At the r²SCAN+rVV10 level, Na3NpCl6 (R-3) shows a formation energy from the elements of -2.24 eV atom⁻¹.
At the DFT-r2SCAN level, orthorhombic ZrIn2 intermetallic (Pnma) shows a formation energy from the elements of -0.39 eV atom⁻¹. Measurements on ZrIn2 (I41/amd) find a formation enthalpy of -114.6 kJ/mol (298 K, drop solution calorimetry in liquid aluminium).
At the DFT-r2SCAN level, cubic MgIrSn intermetallic (F-43m) shows a formation energy from the elements of -0.40 eV atom⁻¹.
According to DFT-r2SCAN, cubic YCu4Ag intermetallic (F-43m) has a formation energy from the elements of -0.22 eV atom⁻¹.
At the DFT-r2SCAN level, orthorhombic Mg5Pt6Zn intermetallic (Immm) shows a formation energy from the elements of -0.84 eV atom⁻¹.
According to DFT-r2SCAN, CaRhPdSn (F-43m) has a formation energy from the elements of -0.59 eV atom⁻¹.
According to r²SCAN+rVV10, CsRbNpS3 (C2/c) has a formation energy from the elements of -1.62 eV atom⁻¹.
According to DFT-r2SCAN, tetragonal potassium iridium oxide (K3IrO4) (I4/mmm) has a formation energy from the elements of -1.39 eV atom⁻¹.
According to r²SCAN+rVV10, orthorhombic C6H6FN (Pca21) has a formation energy from the elements of -0.21 eV atom⁻¹.
At the r²SCAN+rVV10 level, Li5I4Br (P3m1) shows a formation energy from the elements of -1.43 eV atom⁻¹.
At the r²SCAN+rVV10 level, tetragonal Bi2CaCu2O4Te2 (I4/mmm) shows a formation energy from the elements of -1.23 eV atom⁻¹.
According to DFT-r2SCAN, tetragonal La9Y2Sc intermetallic (P4/mmm) has a formation energy from the elements of 0.01 eV atom⁻¹.
At the r²SCAN+U level, orthorhombic B3EuNiO7 (Cmme) shows a formation energy from the elements of -2.64 eV atom⁻¹.
According to DFT-r2SCAN, Dy4B6O15 (C2/c) has a formation energy from the elements of -3.21 eV atom⁻¹.
At the DFT-r2SCAN level, monoclinic scandium carbide (Sc4C7) (P21/c) shows a formation energy from the elements of -0.44 eV atom⁻¹.
According to r²SCAN+rVV10, monoclinic Sc3Se2Te2 (C2/m) has a formation energy from the elements of -1.69 eV atom⁻¹.
At the DFT-r2SCAN level, tetragonal LaAuAl5 intermetallic (P4/mmm) shows a formation energy from the elements of -0.33 eV atom⁻¹.
According to r²SCAN+U, hexagonal barium iron platinum oxide (Ba3Fe2PtO9) (P63mc) has a formation energy from the elements of -2.08 eV atom⁻¹.
At the DFT-r2SCAN level, monoclinic La3Au2Zn4 intermetallic (C2/m) shows a formation energy from the elements of -0.60 eV atom⁻¹.
According to r²SCAN+rVV10, monoclinic C15H22N2 (P21) has a formation energy from the elements of -0.07 eV atom⁻¹.
According to r²SCAN+rVV10, monoclinic Br6SbTl3 (P21/c) has a formation energy from the elements of -0.84 eV atom⁻¹.
According to DFT-r2SCAN, Sr2AgO2Cl (R-3m) has a formation energy from the elements of -2.29 eV atom⁻¹.
According to DFT-r2SCAN, tetragonal LiCmSe2 (I41/amd) has a formation energy from the elements of -1.84 eV atom⁻¹.
According to DFT-r2SCAN, tetragonal CaZr4Rh5 intermetallic (P4/mmm) has a formation energy from the elements of -0.78 eV atom⁻¹.
At the DFT-r2SCAN level, monoclinic FO4Sb3 (Cc) shows a formation energy from the elements of -1.57 eV atom⁻¹.
At the r²SCAN+rVV10 level, C9H10ClNO (P-1) shows a formation energy from the elements of -0.17 eV atom⁻¹.
According to DFT-r2SCAN, monoclinic Na5TlSn3 intermetallic (P21/c) has a formation energy from the elements of -0.26 eV atom⁻¹.
At the DFT-r2SCAN level, monoclinic NaO8PtS2 (C2/m) shows a formation energy from the elements of -1.30 eV atom⁻¹.
At the DFT-r2SCAN level, SrCaYBiO6 (P222) shows a formation energy from the elements of -2.63 eV atom⁻¹.
At the r²SCAN+rVV10 level, monoclinic sodium copper gold chloride (NaCu2AuCl8) (P2/m) shows a formation energy from the elements of -0.89 eV atom⁻¹.
According to DFT-r2SCAN, tetragonal Cu2Au6Ga intermetallic (P42/mnm) has a formation energy from the elements of -0.07 eV atom⁻¹.
According to DFT-r2SCAN, TmMoO4Br (P-1) has a formation energy from the elements of -2.66 eV atom⁻¹.